optB88-vdW gives hexagonal Al$_2$As$_3$B$_3$GaN$_3$ in P$\bar{6}$2m, No. 189 (remark: doubtful: the cell and its end members may not have kept one structure) an energy of mixing from GaBNAs and AlBNAs in the P-6m2 structure of -3.973 meV/atom.
DFT-PBEsol gives the orthorhombic Ga$_2$InN$_3$ (100) surface in Cmc2$_1$, No. 36 (5.0 Å thick layer) an electron affinity of 4.82 eV.
DFT-PBEsol predicts that a (0001)-oriented slab of Sb (antimony) (approx. thickness 15 Å, As instead of the outermost Sb) has a mean distance to the nearest neighbour of 2.864 Å, a height between the outermost atoms of 12.17 Å and a distance from a replaced site to the nearest atom of the rest of the film of 2.803 Å.
DFT-HSE06 predicts that the (010) surface of MgCd3O4 in Amm2 (13.0 Å film) has a theoretical band gap of 1.64 eV.
DFT-PBE predicts that the (0001) surface of C40 NbSi2 in P6422 (11.0 Å film) (remark: doubtful: it includes the strain energy of another functional's geometry) has a surface energy of 2.24 J/m².
HSE06@PBE gives the orthorhombic GeSi$_2$ (100) surface in Imm2, No. 44 (7.8 Å slab, dangling bonds saturated with H) a theoretical smallest direct gap of 1.886 eV.
revPBE gives the zincblende cadmium telluride (110) surface (6.9 Å thick layer) an electron affinity of 3.35 eV. In the lab, CdTe (zinc blende, F-43m) shows an electron affinity of 4.3 eV.
DFT-PBEsol gives Al substituting for Si in Co2ZrSi2 in I4/mmm (1 in 10) a density of states within about 0.4 eV of the Fermi level of 0.576 states/eV per atom.
DFT-PBEsol predicts that monoclinic C$_5$W$_6$ in C2/m, No. 12 has a density of states within about 0.4 eV of the Fermi level of 0.341 states/eV per atom.
DFT-r2SCAN predicts that tetragonal Ag$_2$AlGaSe$_4$ in I$\bar{4}$, No. 82 has a volume of 24.8 Å³ per atom.
HSE06@PBE predicts that trigonal Mo$_2$Se$_3$Te in P3m1, No. 156 has a theoretical widest gap near the Fermi level of 1.155 eV and a theoretical gap between filled and empty levels of 1.155 eV. Measurements on Mo2Se3Te (alloy, P63/mmc) find an optical gap of 1.42 eV (1 layer, photoluminescence peak).
DFT-PBE predicts that the (10-10) surface of TiSi in P63/mmc (8.9 Å film) (remark: doubtful: it includes the strain energy of another functional's geometry) has a surface energy of 1.38 J/m².
DFT-PBE gives the (110) surface of LaNO4 in I41/amd (7.5 Å film) a surface energy of 0.47 J/m².
DFT-PBE predicts that a two-dimensional (2D) nanosheet of BeC$_4$S$_4$Si$_4$Zn$_3$ has a mean distance to the nearest neighbour of 1.943 Å, a height between the outermost atoms of 3.224 Å, a lattice constant a of 6.845 Å, a mean distance from Be to its 3 nearest neighbours of 1.828 Å and a mean distance from Zn to its 3 nearest neighbours of 2.047 Å.
DFT-PBEsol gives tetragonal IrScSi$_3$ in I4mm, No. 107 a density of states within about 0.2 eV of the Fermi level of 0.322 states/eV per atom.
AM05 predicts that cubic OSe$_3$Zn$_4$ in P$\bar{4}$3m, No. 215 has an energy of mixing from ZnSe and ZnO in the F-43m structure of 105.2 meV/atom.
Buckingham (force field) predicts that the (100) face of titania(B) (11.5 Å thick layer) has a surface energy of 1.20 J/m². Experiment gives TiO2 (rutile, P42/mnm) a mean surface energy of 2.2 J/m² (calorimetry).
AM05 gives rhombohedral AgAl$_4$Co in R$\bar{3}$m, No. 166 a density of states within about 0.2 eV of the Fermi level of 0.501 states/eV per atom.
PET-OMat-S (machine-learned potential) gives Ta2RuCo in P4/mmm (remark: not the ground state) a volume of 15.3 Å³ per atom.
PBE+D3 gives the rhombohedral Cd$_2$IP (11$\bar{2}$0) surface in R3m, No. 160 (6.5 Å thick layer) an electron affinity of 3.53 eV.
DFT-PBEsol predicts that monoclinic Al$_4$As$_3$P in Cm, No. 8 has a hole mass (harmonic mean over directions) of 0.314 m_e and an energy of mixing from AlAs and AlP in the P63mc structure of 5.423 meV/atom.
DFT-r2SCAN predicts that wurtzite beryllia in P6$_3$mc, No. 186 has a theoretical band gap of 8.29 eV. Experiment gives it a band gap of 10.6 eV (wurtzite).
DFT-PBE predicts that the trigonal AuInSn (11$\bar{2}$0) surface in P3m1, No. 156 (5.6 Å thick layer) has a surface energy of 0.47 J/m².
DFT-HSE06 gives a two-dimensional (2D) nanosheet of Cl$_2$Hf$_4$P$_2$SSe$_3$ (remark: doubtful) an electron affinity of 4.87 eV.
HSE06+D3(BJ)-ATM gives the rhombohedral Mg$_2$Te$_5$Zn$_3$ (010) surface in R3m, No. 160 (4.4 Å thick layer) an electron affinity of 2.67 eV.
MACE-MPA-0 (machine-learned potential) gives the monoclinic Ni$_3$Sn$_4$ (110) surface in C2/m, No. 12 (3.9 Å thick layer) a surface energy of 0.98 J/m².
BLYP gives trigonal Cl$_6$NiRb$_2$Zn in P$\bar{3}$, No. 147 (remark: doubtful) a theoretical widest gap near the Fermi level of 2.168 eV.
PBE+D3(BJ) gives a neutral selenium-on-sulfur antisite ($\mathrm{Se_{S}}$) (next to 3 Sn) in trigonal HfS$_2$Se$_2$Sn in P3m1, No. 156 (vs. pure elements, 24 atoms/cell) a defect formation energy of 0.24 eV.
DFT-PBE gives gallium at the silicon position ($\mathrm{Ga_{Si}}$) in rhombohedral Mg$_2$O$_6$SiTi in R3, No. 146 (substituted fraction x = 1/4) a net spin moment of the cell of 1 μB and a largest spin moment on one atom of 0.097 μB.
HSEsol gives the rhombohedral AlAsInSb (11$\bar{2}$0) surface in R3m, No. 160 (6.5 Å thick layer) a theoretical band gap of 0.72 eV.
RPBE predicts that a (10$\bar{1}$0)-oriented slab of MoC (molybdenum monocarbide) (approx. thickness 8 Å, As instead of the outermost C) has a density of states within about 0.2 eV of the Fermi level of 0.721 states/eV per atom.
CHGNet 0.3.0 (machine-learned potential) predicts that the t-zirconium oxide (100) surface (7.2 Å thick layer) has a surface energy of 0.71 J/m². In the lab, ZrO2 (tetragonal, P42/nmc) shows a mean surface energy of 0.9 J/m² (nanostructure, surface enthalpy, nanocrystalline samples, area from XRD crystallite size, oxide melt solution calorimetry).